Crystal & Symmetry & Case & Theory & Remark & Electron effective mass [m₀] & measured \\
\hline
MgZnTe2 & P-4m2 & -0.5% biaxial strain in the (001) plane & WC & - & 0.13 & - \\
Ge1 Mg1 N2 & #166 & biaxially strained by -1.5% in the (0001) plane & GLLB-SC & - & 0.47 & - \\
Bi2 O2 Se1 & #139 & +2.25% (001) biaxial strain, out-of-plane dimension fixed & PBE+D4 & doubtful: the gap is so narrow that the bands may be inverted & 0.14 & unstrained Bi2 O2 Se1 (body-centred tetragonal, I4/mmm): electron mass = 0.14 m_e (single crystal, in the basal plane, 10 K, ARPES) \\
zinc-blende ZnO & - & pressure: 12 GPa & revPBE+D3(BJ) & - & 0.16 & ZnO (P63mc) at ambient pressure: electron mass = 0.27 m_e (mean value) \\
C1 Si1 & #156 & pressure: 7.5 GPa & mBJ & - & 0.39 & C1 Si1 (phase not stated) at ambient pressure: electron mass = 0.6 m_e (mean value) \\
Se1 Te1 Zn2 & #115 & uniaxially strained by +3% along [001], zero transverse strain & PBEsol & - & 0.08 & - \\
antifluorite Li₂O & - & +2% (001) biaxial strain, out-of-plane dimension fixed & PBEsol & - & 0.52 & - \\
Al1 Ge1 Li1 O4 & #82 & - & WC & - & 0.46 & - \\